First-principles data

## Br1 La1 O4 Sb2 (P4/mmm)
CAM-B3LYP results
theoretical energy band gap: 4.1 eV

## ordered Hg0.75Zn0.25S0.25Te0.75 (R3m), -1.2% biaxial strain in the (11-20) plane
HISS results
theoretical energy band gap: 0.8 eV

## Al1 As1 B1 Sb1 (Pmm2), +1% biaxial strain in the (001) plane
MGGAC results
remark: doubtful: the gap is so narrow that the bands may be crossed or inverted
theoretical energy band gap: 0.1 eV

## SiTe (Cmc21)
DFT-HSE06 results
theoretical energy band gap: 1.0 eV
experimental value: SiTe (amorphous): optical gap 1.24 eV (mobility edge to mobility edge transition, pump-probe reflectivity)

## S1 Sc2 (P-3m1)
M06-SX results
theoretical energy band gap: 0.0 eV

## CdTe (cadmium telluride) (Pmmn)
DFT-PBEsol results
theoretical energy band gap: 0.7 eV
experimental value: CdTe (F-43m): band gap 1.44 eV

## As2 Cd1 Pb1 (I-42d), on the lattice of CdSnAs2
mBJ results
theoretical energy band gap: 0.0 eV

## orthorhombic barium metasilicate
DFT-HSE06 results
theoretical energy band gap: 6.4 eV

## 2H-tungsten ditelluride, +2% uniaxial strain along [0001], other dimensions held
r2SCAN+rVV10 results
theoretical energy band gap: 1.0 eV
experimental value: WTe2 (1T', 6-layer polytype): band gap 0.06 eV (quantum spin Hall monolayer on bilayer graphene/6H-SiC, ARPES)

## Li3PO4 (lithium phosphate) (I-42m)
GAM results
theoretical energy band gap: 5.9 eV
experimental value: Li3PO4 (Pnma): optical gap 8.16 eV (single crystal, 293 K, optical absorption edge at K = 100 cm-1)

## S1 Se1 Zr1 (P2_1/m)
evGW0@r2SCAN results
theoretical energy band gap: 1.5 eV
experimental value: S1 Se1 Zr1 (alloy, P-3m1): band gap 1.32 eV (optical absorption)

## S1 Te5 Zn6 (C222)
DFT-HSE06 results
theoretical energy band gap: 2.2 eV

## Co1 Ge4 Ni1 (R-3m), at 7.5 GPa
DFT-r2SCAN results
theoretical energy band gap: 0.0 eV

## Hf2TiPt9 (P-3m1), -2.25% biaxial strain in the (0001) plane
DFT-HSE06 results
theoretical energy band gap: 0.0 eV

## Zr3SeS5 (R3)
GW (G0W0@r2SCAN) results
theoretical energy band gap: 1.8 eV

## W2TiMoTe8 (Pmm2)
HSE03 results
theoretical energy band gap: 0.0 eV

## β-arsenic tritelluride, -4.5% uniaxial strain along [0001], other dimensions held
HSE06+D3(BJ) results
theoretical energy band gap: 0.0 eV
experimental value: unstrained As2Te3 (monoclinic, C2/m): band gap 1.0 eV (0 K)

## F (fluorine) (R-3m)
rVV10 results
remark: doubtful: two programs disagree under rVV10
theoretical energy band gap: 1.8 eV

## ordered Hg0.25Cd0.75S0.5Se0.5 (R3m)
DFT-PBEsol results
theoretical energy band gap: 0.0 eV

## chalcopyrite ZnSiP2 (I-42d)
DFT-PBEsol results
theoretical energy band gap: 1.2 eV
experimental value: band gap 2.1 eV (chalcopyrite, earlier experiments on single crystals)

## ordered Mg0.375Zn0.625O (P3m1)
evGW0@PBEsol results
theoretical energy band gap: 3.3 eV

## As2 K1 Pt2 (I4/mmm)
DFT-PBEsol results
theoretical energy band gap: 0.0 eV

## Al2 Mo1 Ni1 (P4/mmm)
TM results
theoretical energy band gap: 0.0 eV

## YAgO2 (C2/m)
DFT-HSE06 results
theoretical energy band gap: 3.8 eV

## In2 Nb1 Rh3 (P4/mmm)
DFT-HSE06 results
theoretical energy band gap: 0.0 eV

## GeSe (germanium selenide) (P3m1)
mBEEF results
theoretical energy band gap: 0.5 eV
experimental value: GeSe (Pnma): band gap 1.2 eV (optical)

## ReB2-type ruthenium diboride (P6_3/mmc), +1% uniaxial strain along [0001]
DFT-HSE06 results
theoretical energy band gap: 0.0 eV
experimental value: unstrained RuB2 (Pmmn): band gap 0 eV (a metal, no gap)

## Ge2 Si1 (I-4m2), +4.5% shear strain between [001] and [110]
B1WC results
theoretical energy band gap: 0.8 eV

## Ba1 Ga1 Ni1 (P6_3/mmc)
PBEsol+DMFT results
theoretical energy band gap: 0.0 eV

## S3 Se2 Te1 Ti3 (R3), at 1 GPa
HSE06+D3(BJ) results
theoretical energy band gap: 0.0 eV

## TiCu2Sn (P4/mmm)
HSEsol results
theoretical energy band gap: 0.0 eV

## Mg4 Ni1 Tl1 (I422)
r2SCAN+rVV10 results
theoretical energy band gap: 0.0 eV